We ran r²SCAN on ordered Hg0.25Zn0.75Se in I-42m and found that its net magnetization is 0.00 μB per atom. When Cd4AlPS4 in I-4 is calculated with r²SCAN, the volume per atom is 24.3 Å3/atom. We ran optB86b-vdW on TaMoSe in P4/nmm and found that its net magnetization is 0.00 μB per atom. When the potassium lithium niobium oxide K2LiNbO4 in P21 is calculated with DD-r2SCANH with spin-orbit coupling, the calculated Eg is 8.07 eV. We ran r²SCAN on KAlGe in P-6m2 and found that its volume per atom is 28.9 Å3/atom. We ran r²SCAN on Sb2OS2 in P4/nmm and found that its hole effective mass in the heaviest direction is 8.26 m_0, its splitting between the top two valence bands at the VBM is 0.26 eV, its smallest splitting between the lowest and next conduction bands near the conduction band minimum is 0.00 eV, its minimum splitting between the top two valence bands near the VBM is 0.00 eV and its r2SCAN hole effective mass averaged in the layer plane is 0.04 m_0. When beta-KBiS2 is calculated with G0W0 with spin-orbit coupling, the calculated Eg is 1.72 eV. In experiments on it, the band gap is 1.55 eV (powder, diffuse reflectance). We ran r2SCAN+rVV10 on the potassium cobalt selenide K6CoSe4 in P63mc and found that its maximum atomic magnetic moment μ_max is 2.42 Bohr magnetons, its magnetization is 0.00 T and its min(E_non-FM) − EFM is -2 meV per magnetic atom.